Computed values

## trigonal HfTi2Si3C6 (P31m, trigonal)
GGA-PBE results
E_form: -0.13 eV atom⁻¹

## trigonal InAlAsSb (P3m1, trigonal)
GGA-PBE results
remark: doubtful: it includes the strain energy of another functional's geometry
E_form: -0.21 eV atom⁻¹

## rhombohedral GeTe
RPBE results
remark: doubtful: it includes the strain energy of another functional's geometry
E_form: -0.04 eV atom⁻¹
expt.: formation enthalpy = -33.4 kJ/mol, or -0.173 eV/atom (298 K)

## β-quartz-type BeF2
GGA-PBEsol results
E_form: -3.26 eV atom⁻¹
expt.: BeF2 (phase not stated): formation enthalpy = -1051.9 kJ/mol (298 K)

## KI (Fm-3m)
MACE-MPA-0 (machine-learned potential) results
E_form: -1.62 eV atom⁻¹
expt.: formation enthalpy = -330 kJ/mol, or -1.7 eV/atom (298 K, thermochemical table)

## tetragonal ordered Sr0.625Ca0.375 (I4/mmm, tetragonal)
SevenNet-l3i5 (machine-learned potential) results
E_form: 0.01 eV atom⁻¹

## SnPtS4 (P2/m), sheet, 1 layer
PBE+D3(BJ) results
E_form: -0.41 eV atom⁻¹

## orthorhombic Ru3Ni (Pmmm, orthorhombic)
GGA-PBEsol results
E_form: 0.13 eV atom⁻¹

## monoclinic ordered Sn0.1875Si0.125Ge0.6875 (Pm, monoclinic)
SevenNet-l3i5 (machine-learned potential) results
E_form: 0.05 eV atom⁻¹

## Ge3Sn3N8 (P-6)
PET-OMat-S+D3(BJ) (machine-learned potential) results
E_form: 0.01 eV atom⁻¹

## TiO2(B) (C2/m)
GGA-PBE results
E_form: -3.08 eV atom⁻¹
expt.: TiO2 (phase not stated): formation enthalpy = -3.246 eV/atom (298.15 K)

## tetragonal ordered InAs0.75Sb0.25 (I-42m, tetragonal)
GGA-PBEsol results
E_form: -0.16 eV atom⁻¹